Computed values

We ran PET-OMAD-S (machine-learned potential) on Al5InSb6 [Pm, monoclinic] ((001) biaxial strain, ε = -1%) and found that its volume is 29.5 Å³ per atom.

We ran DFT-r2SCAN on GaInPAs [Pmm2] (at 1 GPa) and found that its volume is 23.8 Å³ per atom.

When Li2RhGa [F-43m] (+1.2% biaxial strain in the (001) plane) is calculated with DFT-HSE06, the volume is 13.2 Å³ per atom. Experiment gives unstrained Li2RhGa (F-43m) a volume of 13.72 Å³/atom (diffraction).

We ran PET-OMat-S+D3(BJ) (machine-learned potential) on C31H19N3 [Cc] (at 4.5 GPa) and found that its volume is 8.2 Å³ per atom. As measured, C31H19N3 (Cc) at ambient pressure has a volume of 10.31 Å³/atom (102 K, diffraction).

When face-centered cubic platinum is calculated with DFT-HSE06, the volume is 15.1 Å³ per atom. Experiment gives Pt (Fm-3m) a volume of 15.08 Å³/atom (diffraction).

We ran PET-OMat-S (machine-learned potential) on Hf4Ni5Y [P4/mmm, tetragonal] and found that its volume is 16.7 Å³ per atom.

We ran rSCAN on CoYZn4 [F-43m, cubic] and found that its volume is 15.2 Å³ per atom.

We ran MACE-MPA-0 (machine-learned potential) on Ta5Cr2 [C2/m] and found that its volume is 16.3 Å³ per atom.